Simulation summary

* SnInAu [F-43m, No. 216], (110) surface, d_slab = 4.7 Å: r2SCAN+SOC theoretical energy gap 0.0 eV
* SnS [P212121, No. 19], (010) surface, d_slab = 8.9 Å: r2SCAN meta-GGA theoretical energy gap 1.3 eV; vs experiment: bulk SnS (orthorhombic layered, Pnma): band gap 1.15 eV (80 K, optical absorption)
* HfCo4As2 [P42/mnm], (100) surface, 10.4 Å film: HISS theoretical energy gap 0.0 eV
* VZrHfTeSe5 [P1, No. 1]: HISS theoretical energy gap 0.0 eV
* Al5RhRu4, (110) slab, thickness ≈ 9 Å, indexed as {310} in the underlying cubic cell: vdW-DF3-opt1 theoretical energy gap 0.0 eV
* Ta5Ru6Ni [Immm]: HSE06 hybrid DFT theoretical energy gap 0.0 eV
* NiPdCo3 [R3m, No. 160], (11-20) surface, d_slab = 6.4 Å: HSE06 hybrid DFT theoretical energy gap 0.0 eV
* Pb5Se2Te3 [I4/mmm, No. 139], (100) surface, d_slab = 8.9 Å: HSE06 hybrid DFT theoretical energy gap 1.3 eV
* Rh2CaGeP [I4mm, No. 107], (100) surface, d_slab = 10.1 Å: r2SCAN meta-GGA theoretical energy gap 0.0 eV
* AlAg3, (11-20) slab, thickness: approx. 9 Å: HSE06 hybrid DFT theoretical energy gap 0.0 eV
* fcc Ir [Fm-3m], (311) surface, 3.5 Å film: HSE06 hybrid DFT theoretical energy gap 0.0 eV; vs experiment: bulk Ir (Fm-3m): band gap 0 eV (a metal, no gap)
* CsHg [P-1]: HSE12s+SOC theoretical energy gap 0.0 eV
* PtY2 [Pnma, No. 62], (001) surface, d_slab = 17.4 Å: HSE06 hybrid DFT theoretical energy gap 0.0 eV
* Mn2TaSi [Fm-3m, No. 225], (110) surface, d_slab = 4.1 Å: HISS theoretical energy gap 0.0 eV
* PdFe3Mn2 [C2/m, No. 12], (010) surface, d_slab = 7.0 Å: r2SCAN meta-GGA theoretical energy gap 0.0 eV
* La3CoAl3Sn2 [P-62m], (10-10) surface, 6.4 Å film: HSE12s theoretical energy gap 0.0 eV
* Hg2Cd3S3Se2 [C2, No. 5], (100) surface, d_slab = 14.1 Å: HSEsol theoretical energy gap 1.6 eV
* NiCoZr4 [I422, No. 97], (100) surface, d_slab = 9.5 Å: HSE06 hybrid DFT theoretical energy gap 0.0 eV
* Zn2Hg4Se3S3 [Cm, No. 8]: GGA-PBEsol theoretical energy gap 0.0 eV
* AlPtLaSi2 [I4mm, No. 107], (100) surface, d_slab = 8.7 Å: HISS theoretical energy gap 0.0 eV
* Nb2ScSi2 [P4/mbm, No. 127], (100) surface, d_slab = 6.9 Å: HSE06 hybrid DFT theoretical energy gap 0.0 eV
* CuSe2Cl [P21/c, No. 14], two-dimensional crystal, N = 5 layers: PBEsol+D3 theoretical energy gap 0.6 eV; vs experiment: bulk CuSe2Cl (P21/c): band gap 1.45 eV
* Sn2Ge6SeS3Te4 [Pm, No. 6]: HSE06 hybrid DFT theoretical energy gap 0.5 eV
* Fe2Si [P-62m, No. 189]: r2SCAN meta-GGA theoretical energy gap 0.0 eV